Mg2CdTeO6 (space group R3), neutral Cd vacancy, 40-atom cell / CAM-B3LYP / computed width of the largest electronic gap close to E_F 2.830 eV / computed energy separation between the highest filled and lowest empty states 2.293 eV / total spin magnetic moment of the cell 2 Bohr magnetons / largest local magnetic moment (spin contribution) 0.531 Bohr magnetons
ordered Mg0.125Cd0.875Se0.5Te0.5 (space group Cm), intermediate defect pair / SCAN+rVV10 / computed width of the largest electronic gap close to E_F 0.684 eV / computed energy separation between the highest filled and lowest empty states 0.684 eV
Na2CaPbCl6 (space group R3), Se_Cl center (site 2 of 2), substitution level 1/18 / DD-r2SCANH (remark: doubtful) / computed width of the largest electronic gap close to E_F 3.530 eV
Ag3AuSe2 (space group I4132), P substituting for Se, 1 in 8 / DFT-HSE06 / computed width of the largest electronic gap close to E_F 0.626 eV / computed energy separation between the highest filled and lowest empty states 0.000 eV [observed: undoped Ag3AuSe2 (I4132): band gap 0.9 eV (powder, diffuse reflectance)]
GaAl3Sb4 (space group Cc), Cd substituting for Al (site 1 of 3), 1 in 12 / BLYP / computed width of the largest electronic gap close to E_F 0.742 eV / computed energy separation between the highest filled and lowest empty states 0.000 eV
Cr2TiO4 (space group C2/c), neutral V_Ti center, supercell of 28 atoms / DFT-HSE06 / computed width of the largest electronic gap close to E_F 2.412 eV / computed energy separation between the highest filled and lowest empty states 2.412 eV / total spin magnetic moment of the cell 0.000 Bohr magnetons / largest local magnetic moment (spin contribution) 3.104 Bohr magnetons
TiGaF5 (space group C2/c), La_Ti center, substitution level 1/4 / SCAN0 (remark: doubtful) / computed width of the largest electronic gap close to E_F 2.394 eV
CaNiPt3O8 (space group R-3m), neutral Ca_Pt center, supercell of 26 atoms / DFT-r2SCAN / computed width of the largest electronic gap close to E_F 0.641 eV / computed energy separation between the highest filled and lowest empty states 0.149 eV
ordered Ga0.2Al0.8P0.2As0.8 (space group Cm), Se_As center (site 4 of 4), substitution level 1/16 / DFT-r2SCAN / computed width of the largest electronic gap close to E_F 1.683 eV / computed energy separation between the highest filled and lowest empty states 0.000 eV
MgCdHg6S8 (space group P-42m) / N12-SX / computed width of the largest electronic gap close to E_F 1.106 eV / computed energy separation between the highest filled and lowest empty states 1.106 eV
CaLaAgSe3 (space group Cmcm), neutral Se_Ag center, supercell of 36 atoms / DD-RSH-CAM (remark: doubtful: the cell's symmetry or starting geometry may have kept it from a lower structure) / computed width of the largest electronic gap close to E_F 1.429 eV
Y2ScN3 (space group Cmc21), Cd_Sc center, dopant: Cd, 16.7% / DFT-HSE06 (remark: doubtful: the k-mesh, or the interpolation on it, may be too coarse) / computed width of the largest electronic gap close to E_F 1.854 eV